Calculated properties

According to DD-r2SCANH with spin-orbit coupling, BiScO4 (P-421m) has a calculated band gap of 2.39 eV.
According to HSE06+D3, chalcopyrite zinc tin arsenide (I4̄2d, #122) has a calculated band gap of 0.91 eV. Measurements on it find a band gap of 0.7 eV (polycrystal, thermal gap from Arrhenius slope of high-temperature conductivity).
According to DFT-HSE06, CdI₄Mg (P3̄m1, #164) has a calculated band gap of 3.40 eV.
At the DFT-HSE06 level, N₂Na₂O₃ (P1̄, #2) shows a calculated band gap of 4.21 eV.
According to DFT-HSE06, EuNb₄O₈Sr₂Te (P2₁/m, #11) has a calculated band gap of 1.67 eV.
According to DFT-HSE06, Ga₃InN₄ (Cm, #8) has a calculated band gap of 2.18 eV. Measurements on In0.25Ga0.75N (alloy, wurtzite, P63mc) find a band gap of 2.71 eV (film, spectroscopic ellipsometry).
According to DFT-HSE06, BBeCN₃ (P1, #1) has a calculated band gap of 3.32 eV.
According to DFT-HSE06, BaMgCd4P4 (P-3m1) has a calculated band gap of 1.11 eV.
At the DFT-r2SCAN level, ClH₂NZn (Pna2₁, #33) shows a calculated band gap of 3.80 eV.
According to DFT-PBEsol, BS₃Y₄ (I4/mmm, #139) has a calculated band gap of 0.00 eV.
According to an optimally tuned hybrid with spin-orbit coupling, pyrochlore bismuth pyrotitanate has a calculated band gap of 3.41 eV. In experiments on it, the band gap is 2.8 eV (pyrochlore, approximate).
At the DFT-HSE06 level, KTe₄Y (P4/nbm, #125) shows a calculated band gap of 0.66 eV.
At the DFT-HSE06 level, BiCs₄InTe₃Zn (Pma2, #28) shows a calculated band gap of 1.64 eV.
At the r2SCAN+rVV10 level, Ca2Ti3O8 (R-3m) shows a calculated band gap of 2.83 eV.
At the HSE06+D3 level, AlHgInTe₄ (I4̄, #82) shows a calculated band gap of 1.52 eV.
According to DFT-HSE06, K2SnSi3O9·H2O (P21/c) has a calculated band gap of 5.99 eV.
According to DFT-HSE06, IrO₉P₃ (Cc, #9) has a calculated band gap of 4.32 eV.
According to DFT-HSE06, IrSnP (Pmn21) has a calculated band gap of 0.34 eV.
According to DFT-r2SCAN, CrO₅Si₂ (Pnma, #62) has a calculated band gap of 3.04 eV.
At the DFT-HSE06 level, Cu₄Ge₃O₈ (R3̄m, #166) shows a calculated band gap of 2.03 eV.
According to r2SCAN+rVV10, AsBaCeP (F4̄3m, #216) has a calculated band gap of 0.75 eV.
At the DFT-HSE06 level, lead fluorosilicate (PbSiF₆) (P2/c, #13) shows a calculated band gap of 7.63 eV.
According to DFT-HSE06, SbSc₃Se₆ (C2/m, #12) has a calculated band gap of 2.06 eV.
At the DFT-HSE06 level, LiO₃Ru (R3c, #161) shows a calculated band gap of 1.50 eV.